NbTaY<sub>2</sub>O<sub>8</sub> [P2] by SevenNet-0 (machine-learned potential) => ΔH<sub>f</sub> -3.2 eV atom⁻¹
GeHfO<sub>2</sub>S [P4/mmm] by DFT-PBEsol => ΔH<sub>f</sub> -1.7 eV atom⁻¹
SnHfS<sub>2</sub>Se<sub>2</sub> [Cm], +1.6% biaxial strain in the (001) plane by optB88-vdW => cell volume per atom 26 Å^3/atom
AlSc<sub>2</sub>YN<sub>4</sub> [I4/mmm] by DFT-PBEsol => K<sub>0</sub> 201 GPa
Mo2Ru2CAs3 [P3m1] by DFT (r2SCAN) => ρ 9.220 g/cm3, average nearest-neighbor distance 2.401 angstrom, unit-cell parameter a 3.125 angstrom, lattice parameter c 13.43 angstrom, average distance from the As site to the atoms in its nearest-neighbour shell 2.522 angstrom
V<sub>6</sub>Na<sub>3</sub>N<sub>11</sub> [P4bm], +3.6% biaxial strain in the (100) plane by r2SCAN+D3(BJ) => theoretical band gap 1.0 eV
In<sub>3</sub>Sc<sub>2</sub>YN<sub>6</sub> [Cm] by HSE03 => theoretical min. direct gap 2.382 eV
wurtzite AlAs, on the lattice of GaAs by DFT-PBEsol (remark: without LO-TO splitting) => highest Γ-point phonon frequency 361 1/cm; vs measured: unstrained AlAs (zinc blende, F-43m): highest zone-centre phonon = 363 cm⁻¹ (Raman)
GaAgK<sub>2</sub>F<sub>6</sub> [Fm-3m] by DFT-PBEsol => ρ 3.935 g/cm3, unit-cell parameter a 8.546 angstrom
TiSe<sub>2</sub>, sheet by DFT-PBEsol => DOS within ~0.2 eV of E<sub>F</sub> 0.311 states/eV per atom, average in-plane Young's modulus of the sheet 61.85 N/m
Sn<sub>2</sub>RbCsBr<sub>6</sub> [P4/mmm], +3% biaxial strain in the (100) plane, other dimensions held by DFT (r2SCAN) (remark: doubtful) => strain energy 11.09 meV atom⁻¹
NbRuSr<sub>2</sub>O<sub>6</sub> [P4/mmm] by hybrid DFT (HSE06) => magnetic moment per atom 0.1 μB per atom
Pt<sub>2</sub>NCl [P-4m2] by DFT-PBEsol => cell volume per atom 15 Å^3/atom
rock salt PbSe [Fm-3m] by hybrid DFT (HSE06) => theoretical min. direct gap 0.684 eV; vs measured: smallest direct gap = 0.29 eV (rocksalt, 300 K)
rhombohedral graphite (C) [R-3m], +0.75% biaxial strain in the (0001) plane by GFN1-xTB (tight binding) => strain energy 4.411 meV atom⁻¹, half-trace of the in-plane stress tensor (compression negative) 10.83 GPa
HfSi [Cmmm] by DFT (r2SCAN) => ΔH<sub>f</sub> -0.4 eV atom⁻¹; vs measured: HfSi (Pnma): formation enthalpy = -34 kcal/mol (298 K, listed as formation energy)
Pb<sub>2</sub>TaCGe<sub>2</sub> [P3m1] by PET-OMat-S (machine-learned potential) => cell volume per atom 23 Å^3/atom
Ag<sub>3</sub>SBr [R3] by vdW-DF-cx => ΔH<sub>f</sub> -0.2 eV atom⁻¹
AlZr<sub>2</sub> [I4/mcm], +1% biaxial strain in the (001) plane by DFT (r2SCAN) => unit-cell parameter a 6.886 angstrom, lattice parameter c 5.363 angstrom, ρ 5.469 g/cm3, average nearest-neighbor distance 2.854 angstrom, shortest Zr–neighbor distance in the first coordination shell 2.940 angstrom, maximum distance from Zr to its first-shell neighbors 2.952 angstrom; vs measured: unstrained AlZr2 (I4/mcm): a = 6.854, c = 5.501 Å (powder, X-ray diffraction); unstrained AlZr2 (phase not stated): density = 5.654 g/cm³ (X-ray density)
GaP by AM05 => K<sub>0</sub> 83 GPa; vs measured: bulk modulus = 89 GPa (cubic)
GaCuCl<sub>2</sub>Br<sub>2</sub> [Cm] by DFT (r2SCAN) => theoretical band gap 0.8 eV
Co<sub>2</sub>CuCa<sub>2</sub>O<sub>5</sub> [C2] by PBE+U => unit-cell parameter a 17.20 angstrom, lattice constant b 4.277 angstrom, lattice parameter c 3.304 angstrom, β angle of the conventional unit cell 100.0 °
ZnCd<sub>2</sub>MgSe<sub>4</sub> [P3m1] by MACE-MPA-0+D3(BJ) (machine-learned potential) => minimum optical phonon frequency ω<sub>min</sub> at the Γ point (imaginary modes negative) 24.78 1/cm
HfSe<sub>2</sub> [P2<sub>1</sub>/c] by DFT (LDA) => cell volume per atom 22 Å^3/atom